{"compound": "Ti2Sn3S7Se3", "space_group": "P3m1, no. 156", "method": "r2SCAN+D3(BJ)", "harmonic average of the effective mass of holes over crystal directions [m_e]": 0.196, "Hill shear modulus [GPa]": 23.74, "Hill-averaged Young's modulus [GPa]": 58.63, "C11 [GPa]": 135.4, "C12 [GPa]": 33.21}
{"compound": "Al6N5P", "space_group": "P31m", "method": "DFT (PBEsol)", "remark": "doubtful", "harmonic average of the effective mass of holes over crystal directions [m_e]": 0.814}
{"compound": "Ga4AsPSb2", "space_group": "I-4", "system": "+1.5% uniaxial strain along [100]", "method": "DFT (LDA)", "remark": "without LO-TO splitting", "highest Γ-point phonon frequency [cm-1]": 346}
{"compound": "Ta2IrPtCu2Al2", "space_group": "P-4m2", "system": "on the lattice of Zr2IrPtCu2Al2", "method": "hybrid DFT (HSE06)", "calculated E_gap [eV]": 0.00}
{"compound": "CsRb3S2", "space_group": "P-4m2", "method": "DFT (PBEsol)", "min. optical phonon freq. at Γ (imag. as negative) [cm-1]": 44.09, "⟨ε∞⟩": 3.369, "lattice thermal conductivity (κxx + κyy + κzz)/3 at 300 K [W/(m K)]": 1.367, "phonon thermal conductivity perpendicular to the c-axis at 300 K [W/(m K)]": 1.412, "phonon thermal conductivity along the c-axis at 300 K [W/(m K)]": 1.278, "mean phonon thermal conductivity κph at 300 K, excluding phonon-isotope scattering [W/(m K)]": 1.370}
{"compound": "BaMoF6", "space_group": "R-3, no. 148", "method": "LDA+SOC", "mean density of states in a window of roughly ±0.2 eV centred on EF [states/eV per atom]": 0.936, "maximum site-projected spin moment [μB]": 1.648, "largest orbital moment magnitude on any atom [μB]": 0.338}
{"compound": "K2BaMo2O8", "space_group": "R-3m", "method": "HSE06+BSE", "binding energy of the first direct exciton [eV]": 2.614, "lowest bright exciton energy [eV]": 3.729, "index of refraction n at a wavelength of 589 nm accounting for electron-hole attraction": 1.843}
{"compound": "ordered Ba0.5Sr0.25Ca0.25", "space_group": "Imm2, no. 44", "method": "SOGGA", "atomic volume [A^3/atom]": 51.4}
{"compound": "Sc2ZnIn", "space_group": "Fm-3m, no. 225", "method": "DFT (PBEsol)", "min. optical phonon freq. at Γ (imag. as negative) [cm-1]": 127.7}
{"compound": "red lead (Pb3O4)", "space_group": "Pbam, no. 55", "system": "ε_[010] = +1.5%, uniaxial", "method": "DFT (r2SCAN)", "min. optical phonon freq. at Γ (imag. as negative) [cm-1]": 31.22, "⟨ε∞⟩": 5.878, "long-wavelength index of refraction (isotropic average)": 2.425, "measured": "unstrained Pb3O4 (P42/mbc): refractive index = 2.42 (at 671 nm, mineralogical index in lithium light)"}
{"compound": "ordered In0.2Ga0.8N", "space_group": "Imm2, no. 44", "method": "DFT (PBEsol)", "Hill shear modulus [GPa]": 91.44, "Hill-averaged Young's modulus [GPa]": 233.6, "Poisson's ratio (Voigt–Reuss–Hill average)": 0.277, "estimated Vickers hardness (empirical correlation) [GPa]": 13.81, "aggregate compressional wave velocity VP [km s⁻¹]": 6.831}
{"compound": "NbV2Mn3Al6", "space_group": "Imm2", "method": "DFT (r2SCAN)", "maximum zone-centre phonon frequency ω_max of the modelled cell [cm-1]": 449.9, "mixing energy relative to VMnAl2 and NbMnAl2 in the F-43m structure [meV atom⁻¹]": 5.121}